DFT results

1. RbAu3Tl5 [P6/mmm]: r2SCAN mean atomic volume 29.3 Å³/atom
2. GdBiTe3 [R3m]: r2SCAN+rVV10 mean atomic volume 34.9 Å³/atom
3. Cs1 P1 Zn1 [P6_3/mmc, #194]: r2SCAN+rVV10 mean atomic volume 27.7 Å³/atom
4. Eu2 O7 Sr1 Ti2 [I4/mmm, #139]: PBE mean atomic volume 13.0 Å³/atom
5. As2 Ba1 Li1 Y1 [I-4m2, #119]: HSEsol mean atomic volume 26.8 Å³/atom
6. Ir1 Re1 [P4/mmm, #123]: r2SCAN mean atomic volume 14.3 Å³/atom
7. B1 Li1 O2 [P2_1, #4]: r2SCANh mean atomic volume 9.3 Å³/atom [experiment: B1 Li1 O2 (P21/c): volume 9.26 Å³/atom (diffraction)]
8. NaCrTe2 [R-3m]: r2SCAN mean atomic volume 26.4 Å³/atom
9. KNbWO6 [P2]: r2SCAN mean atomic volume 13.5 Å³/atom
10. Co1 Ir1 Lu2 O6 [P2_1/c, #14]: r2SCAN+U mean atomic volume 11.1 Å³/atom
11. Cl5 Cs1 Na4 [Pmmn, #59]: r2SCAN+rVV10 mean atomic volume 25.1 Å³/atom
12. Sr4NiCo2O9 [C2/m]: r2SCAN mean atomic volume 12.7 Å³/atom
13. Co1 Fe2 Li4 O7 [C2, #5]: r2SCAN+U mean atomic volume 10.8 Å³/atom
14. Ra2YPaO6 [I4/m]: HSE06 mean atomic volume 17.2 Å³/atom
15. Ir2 La5 Sn1 [I4/mcm, #140]: PBE mean atomic volume 29.4 Å³/atom
16. LaBr2F [P63/mmc]: r2SCAN mean atomic volume 28.2 Å³/atom
17. Cl1 Fe1 O1 [P4_2/m, #84]: r2SCAN+rVV10 mean atomic volume 15.4 Å³/atom [experiment: Cl1 Fe1 O1 (Pmmn): volume 16.47 Å³/atom (diffraction)]
18. Cl6 Na3 Tc1 [R-3, #148]: r2SCAN mean atomic volume 24.4 Å³/atom
19. Ir2 Np2 Si1 [I4/mmm, #139]: r2SCAN mean atomic volume 19.8 Å³/atom
20. ErTi3Bi4 [Fmmm]: PBE mean atomic volume 23.7 Å³/atom
21. Ag2 Cr1 O4 [Pnma, #62]: r2SCAN mean atomic volume 13.7 Å³/atom [experiment: volume 13.99 Å³/atom (diffraction)]
22. K2C2 [Pnma]: r2SCAN mean atomic volume 23.8 Å³/atom [experiment: K2C2 (C2/m): volume 32.07 Å³/atom (diffraction)]
23. Al2 Rh1 Sr1 [Cmcm, #63]: PBE mean atomic volume 22.2 Å³/atom
24. C1 Lu1 [Fm-3m, #225]: r2SCAN mean atomic volume 14.5 Å³/atom
25. Cu2 La1 Pt3 [P6/mmm, #191]: r2SCAN mean atomic volume 17.3 Å³/atom
26. La1 Rh1 Zn2 [Pnma, #62], no spin: r2SCAN mean atomic volume 19.6 Å³/atom
27. PbCl2·2H2O [P1, #1]: r2SCAN+rVV10 mean atomic volume 15.5 Å³/atom
28. Cs3TlF4 [I4/mmm]: r2SCAN mean atomic volume 23.6 Å³/atom
29. Cd4 Pm1 Zn2 [I4/mmm, #139]: r2SCAN mean atomic volume 20.8 Å³/atom
30. Be17 Mn2 [P-6m2, #187]: r2SCAN mean atomic volume 8.4 Å³/atom
31. Au1 Ca1 P1 [F-43m, #216]: r2SCAN mean atomic volume 22.0 Å³/atom [experiment: Au1 Ca1 P1 (P63/mmc): volume 20.47 Å³/atom (diffraction)]
32. B2 H4 O9 Si4 [P1, #1]: PBE mean atomic volume 27.2 Å³/atom